Simulation summary

Within PBEsol, monoclinic ZnMgGeO4 [Cm] is found to have an E_f of -1.9 eV atom⁻¹.
Within MACE-MPA-0 (machine-learned potential), Ba3Sr3Ir3Al2Ga [Cm] (+1.6% uniaxial strain along [010]) is found to have a strain energy of 0.914 meV atom⁻¹ and a σ (uniaxial, tension positive) of 0.523 GPa.
tetragonal Co3Ge2 [P4/mmm] was studied in r2SCAN, where its magnetization M equals 0.8 μB/atom.
Within PET-MAD-S 1.6 (machine-learned potential), trigonal Zn2SrSb2 [P-3m1] (+2.4% uniaxial strain along [1-100], other dimensions held) is found to have a strain energy of 4.294 meV atom⁻¹ and a σ (uniaxial, tension positive) of 2.047 GPa.
triclinic In3Al3Se2S4 [P1] was studied in PBEsol, where its VRH shear modulus G equals 24.53 GPa, its Young's modulus (Voigt–Reuss–Hill average) equals 59.18 GPa, its Poisson's ratio (Voigt–Reuss–Hill average) equals 0.206, its polycrystalline P-wave velocity equals 3.766 km/s and its polycrystalline shear wave velocity equals 2.291 km/s.
rhombohedral AgCu2Sn3S8 [R-3m] was studied in PET-OMat-S (machine-learned potential), where its VRH shear modulus G equals 14.54 GPa, its Young's modulus (Voigt–Reuss–Hill average) equals 39.75 GPa, its C11 equals 117.5 GPa, its C12 equals 58.13 GPa, its C13 equals 24.24 GPa and its C33 equals 53.13 GPa.
Within r2SCAN, trigonal W7Hf2 [P-3m1] (-3% biaxial strain in the (0001) plane, other dimensions held) is found to have an average distance from each atom to its closest neighbor of 2.702 Å, a shortest Hf nearest-neighbour distance of 2.714 Å and a longest Hf–X distance (X = first-shell neighbor) of 3.155 Å.
Within HISS, Re3Se2Te4 [P-6m2] is found to have a calculated E_gap of 0.0 eV.
Within r2SCAN, orthorhombic W2VSi6 [Immm] is found to have an average volume per atom of 13 Å³/atom.
orthorhombic In2Ga3As2Bi3 [Imm2] (+1.5% biaxial strain in the (001) plane) was studied in r2SCAN, where its density of states within about 0.2 eV of the Fermi energy equals 0.063 states/eV per atom, its strain energy equals 2.781 meV atom⁻¹ and its average in-plane stress (tensile positive) equals 0.996 GPa.
Bi2SbGaS6 [R3m] was studied in LDA (remark: doubtful: it includes the strain energy of another functional's geometry), where its E_f equals -0.4 eV atom⁻¹.
Within rVV10, monoclinic C4O6 [P21/c] is found to have an average electron effective mass of 0.74 mₑ.
Within r2SCAN, CsEuTe2 [P63/mmc] (-2.4% uniaxial strain along [0001]) is found to have a magnetization M of 1.5 μB/atom.
monoclinic SnSrCs2GeSe4 [Cm] was studied in PBEsol, where its E_f equals -1.1 eV atom⁻¹.
Within GW (G0W0 from r²SCAN), rhombohedral SnMgC2N4 [R-3m] is found to have a calculated direct band gap of 3.394 eV.
monoclinic Hg4Cd3SSe6 [Cm] was studied in PBEsol, where its calculated E_gap equals 0.0 eV.
Within MACE-MPA-0 (machine-learned potential), RuO2 [P42/mnm] (-3% biaxial strain in the (001) plane) is found to have an average volume per atom of 11 Å³/atom. Experiment gives unstrained RuO2 (P42/mnm) a volume of 10.45 Å³/atom (diffraction).
Within AM05, NaCl-type HgO (at 16 GPa) is found to have a density of states within about 0.2 eV of the Fermi energy of 0.350 states/eV per atom and an average vF of 3.576 10⁵ m/s.
Sr2HfSe4 [I4/mmm] was studied in PET-MAD-S 1.6 (machine-learned potential), where its C44 equals 19.53 GPa, its Poisson's ratio (Voigt–Reuss–Hill average) equals 0.293, its polycrystalline P-wave velocity equals 4.018 km/s, its polycrystalline shear wave velocity equals 2.173 km/s and its Debye characteristic temperature from elastic data equals 234.3 K.
Within HSE06, epsilon-FeSi [P213] (-4.5% biaxial strain in the (110) plane) is found to have a crystal density of 7.073 g/cc, an average distance from each atom to its closest neighbor of 2.185 Å, a shortest Fe nearest-neighbour distance of 2.163 Å, a longest Fe–X distance (X = first-shell neighbor) of 2.714 Å and an out-of-plane strain normal to (110) of 2.647 %. As measured, unstrained FeSi (P213) has a density of 6.1 g/cm³.
Within AM05, tetragonal Ni6VSi [P4/mmm] is found to have a density of states within about 0.2 eV of the Fermi energy of 0.764 states/eV per atom.
orthorhombic MnReV6 [Cmmm] was studied in r2SCAN, where its crystal density equals 8.730 g/cc, its average distance from each atom to its closest neighbor equals 2.541 Å, its unit cell dimension a equals 5.891 Å, its cell length b equals 11.96 Å, its lattice constant c equals 2.952 Å and its average distance from the Re site to its 8 nearest neighbors equals 2.572 Å.
Within rVV10, HfNbS4 [P-3m1] is found to have a density of states within about 0.4 eV of the Fermi energy of 0.377 states/eV per atom, a VRH shear modulus G of 28.04 GPa, a Young's modulus (Voigt–Reuss–Hill average) of 69.20 GPa, a C11 of 142.2 GPa, a C12 of 30.56 GPa and a C13 of 12.68 GPa.
Within PBEsol, orthorhombic Cd6SSe2Te3 [Pmm2] is found to have an E_f of -0.5 eV atom⁻¹.
Within optPBE-vdW, NbAl8 [I4/mmm] is found to have an average volume per atom of 17 Å³/atom.
rhombohedral NiPtHf2Si2 [R3m] (on the lattice of Ti2PtNiSi2) was studied in PBEsol, where its C33 equals 407.3 GPa, its C44 equals 98.28 GPa, its Poisson's ratio (Voigt–Reuss–Hill average) equals 0.338, its polycrystalline P-wave velocity equals 5.706 km/s, its polycrystalline shear wave velocity equals 2.825 km/s and its Debye characteristic temperature from elastic data equals 379.7 K.
Within PET-OMAD-S (machine-learned potential), MgZnSe2 [Pmc21] (remark: without LO-TO splitting) is found to have a highest Γ-point phonon frequency of 287 cm^-1.
wurtzstannite MnCu2GeSe4 was studied in r2SCAN, where its E_f equals -0.5 eV atom⁻¹.
Within HSE06, Fr2HfF6 [P-3m1] is found to have a calculated direct band gap of 8.877 eV.
orthorhombic Mg3BeSeTe3 [Amm2] was studied in r2SCAN, where its wavenumber of the lowest-lying optical phonon at the Brillouin zone centre (negative if imaginary) equals 48.69 cm^-1.
CTAS (Ca3Al3Si2TaO14) was studied in MACE-MPA-0 (machine-learned potential) (remark: without LO-TO splitting), where its highest Γ-point phonon frequency equals 950 cm^-1.
rhombohedral Ni5CoFe [R3m] was studied in PET-OMat-S (machine-learned potential) (remark: without LO-TO splitting), where its highest Γ-point phonon frequency equals 296 cm^-1.